SrNi2O4 (P2_1/m), for T = 600 K by r2SCAN+U => cubic forces at classical thermal displacements percent of harmonic 21, four phonon percent of heat carrying phonons scattering 8, tunnelling percent of conductivity 23
CuAu-ordered GaAlN2 by DFT (r2SCAN) => strongest Raman line 583 cm-1, strongest Raman line percent of area 44, strongest Raman line efficiency 47 ×10⁻⁹ per cm per sr, total Raman efficiency 100 ×10⁻⁹ per cm per sr, mean electronic permittivity 4.80 [lab value: Al0.5Ga0.5N (alloy, P63mc): electronic permittivity 4.4 (film, in the basal plane, infrared ellipsometry)]